DFT results

Within vdW-DF2, K$_{5}$NaS$_{3}$ (P$\bar{6}$2m, hexagonal) (remark: without LO-TO splitting) is found to have a highest zone-center phonon of 297 cm-1.

Cs2YAgF6 (Fm-3m) (+1.5% biaxial strain in the (110) plane) was studied in PBE (remark: without LO-TO splitting), where its highest zone-center phonon equals 458 cm-1.

Within PBE, Cs2PtBr6 (Fm-3m) (remark: without LO-TO splitting) is found to have a highest zone-center phonon of 218 cm-1.

Within PBE, L12 MnZn$_{3}$ (remark: not the ground state; without LO-TO splitting) is found to have a highest zone-center phonon of 223 cm-1.

fluorite titanium(IV) oxide was studied in PBEsol (remark: without LO-TO splitting), where its highest zone-center phonon equals 577 cm-1. Experimentally, TiO2 (rutile, P42/mnm) has a highest zone-centre phonon of 826 cm⁻¹ (single crystal, B2g mode).

YNbB4 (Pmmm) was studied in PET-OMAD-S (machine-learned potential) (remark: without LO-TO splitting), where its highest zone-center phonon equals 815 cm-1.

TiCoCuAl (P4mm, tetragonal) was studied in PBEsol (remark: without LO-TO splitting), where its highest zone-center phonon equals 324 cm-1.

Within PET-MAD-S 1.6 (machine-learned potential), Zr$_{2}$As$_{2}$S (P6$_{3}$/mmc, hexagonal) (remark: without LO-TO splitting) is found to have a highest zone-center phonon of 272 cm-1.

VTaO$_{4}$ (Cmc2$_{1}$, orthorhombic) was studied in PET-OMat-S (machine-learned potential) (remark: without LO-TO splitting), where its highest zone-center phonon equals 959 cm-1.

Within PBE, dipotassium peroxide (P$\bar{6}$2m, hexagonal) (remark: without LO-TO splitting) is found to have a highest zone-center phonon of 816 cm-1. Measurements on KO (Cmce) find a highest zone-centre phonon of 762 cm⁻¹ (powder, Raman).

Within PBE, WMo (Cmmm) (+1% biaxial strain in the (100) plane) (remark: without LO-TO splitting) is found to have a highest zone-center phonon of 232 cm-1.

Within MACE-MPA-0 (machine-learned potential), CrMoN$_{2}$ (P$\bar{3}$m1, trigonal) (remark: without LO-TO splitting) is found to have a highest zone-center phonon of 593 cm-1.

Within PET-OMat-S (machine-learned potential), hafnium(IV) silicate (Cmmm, orthorhombic) (remark: without LO-TO splitting) is found to have a highest zone-center phonon of 832 cm-1. In experiments on HfSiO4 (I41/amd), the highest zone-centre phonon is 1022 cm⁻¹ (powder, Raman spectroscopy).

PdIr3Ge4 (Pm) was studied in PET-OMat-S (machine-learned potential) (remark: without LO-TO splitting), where its highest zone-center phonon equals 250 cm-1.

Within PBEsol, LiRuP (P-62m) (remark: without LO-TO splitting) is found to have a highest zone-center phonon of 520 cm-1.

GeSi4C5 (R3m) was studied in PBE (remark: without LO-TO splitting), where its highest zone-center phonon equals 899 cm-1.

GaAlBi2 (P-4m2) (on the lattice of GaAlSb2) was studied in MACE-MPA-0 (machine-learned potential) (remark: without LO-TO splitting), where its highest zone-center phonon equals 297 cm-1.

Within PBE+D3(BJ), AuSbS$_{2}$ (P4mm, tetragonal) (uniaxially strained by +1.2% along [110]) (remark: without LO-TO splitting) is found to have a highest zone-center phonon of 315 cm-1.

ThNi$_{4}$Al$_{8}$ (I4/mmm, tetragonal) was studied in PET-OMat-S (machine-learned potential) (remark: without LO-TO splitting), where its highest zone-center phonon equals 368 cm-1.

An isolated sheet of germanous oxide was studied in PBEsol (remark: without LO-TO splitting), where its highest zone-center phonon equals 573 cm-1.

Within PBEsol, GeSi$_{7}$ (Amm2, orthorhombic) (uniaxially strained by -0.5% along [001]) (remark: without LO-TO splitting) is found to have a highest zone-center phonon of 502 cm-1.

Within rVV10, iron disilicide (P4/mmm, tetragonal) (remark: without LO-TO splitting) is found to have a highest zone-center phonon of 533 cm-1.

Within RPBE, rock-salt InAs (Fm-3m) (remark: without LO-TO splitting) is found to have a highest zone-center phonon of 100 cm-1. Experiment gives InAs (F-43m) a highest zone-centre phonon of 221.8 cm⁻¹ (polycrystal, 295 K, micro-Raman).

Within PBE, In$_{5}$P$_{3}$As$_{2}$ (I$\bar{4}$m2, tetragonal) (remark: without LO-TO splitting) is found to have a highest zone-center phonon of 306 cm-1.

CuAu-ordered GaAlN2 (P-4m2) (-1.5% biaxial strain in the (110) plane) was studied in PBEsol (remark: without LO-TO splitting), where its highest zone-center phonon equals 694 cm-1.

Within PET-OMat-S (machine-learned potential), CoRu$_{2}$Si$_{6}$ (P$\bar{3}$m1, trigonal) (remark: without LO-TO splitting) is found to have a highest zone-center phonon of 339 cm-1.

Within TPSS, In$_{3}$P$_{2}$Sb (I$\bar{4}$m2, tetragonal) (remark: without LO-TO splitting) is found to have a highest zone-center phonon of 292 cm-1. Experiment gives In3P2Sb (alloy, F-43m) a highest zone-centre phonon of 295 cm⁻¹ (film, room-temperature Raman scattering).

diantimony tritelluride (R$\bar{3}$m, rhombohedral) was studied in PET-OMat-S+D3(BJ) (machine-learned potential) (remark: without LO-TO splitting), where its highest zone-center phonon equals 160 cm-1. When it is measured, the highest zone-centre phonon is 165 cm⁻¹ (rhombohedral, Raman spectroscopy).

Within MACE-MPA-0+D3(BJ) (machine-learned potential), alpha-quartz beryllium difluoride (-0.75% (0001) biaxial strain) (remark: without LO-TO splitting) is found to have a highest zone-center phonon of 831 cm-1.

SnWSe$_{4}$ (P$\bar{6}$m2, hexagonal) was studied in LDA (remark: without LO-TO splitting), where its highest zone-center phonon equals 277 cm-1.

Within PET-OMat-S (machine-learned potential), LuCuNCl (P3m1, trigonal) (remark: without LO-TO splitting) is found to have a highest zone-center phonon of 618 cm-1.

PbFCl-type barium hydride bromide (in the BaFBr lattice) was studied in PBE (remark: without LO-TO splitting), where its highest zone-center phonon equals 821 cm-1.